How well do first-principles methods describe C12H14Cl2N2O8 (P-1)?

Volume
- measured: 10.17 Å³/atom (120 K, diffraction)
- calculated, LDA: 9.268 Å³/atom
- calculated, PET-OMat-S+D3(BJ) (machine-learned potential): 10.02 Å³/atom
- calculated, r²SCAN+D3(BJ): 9.873 Å³/atom
- calculated, rVV10: 9.975 Å³/atom
- calculated, SevenNet-l3i5+D3(BJ) (machine-learned potential): 9.332 Å³/atom
- calculated, r²SCAN+rVV10: 9.766 Å³/atom
- calculated, HSE06+D3: 10.09 Å³/atom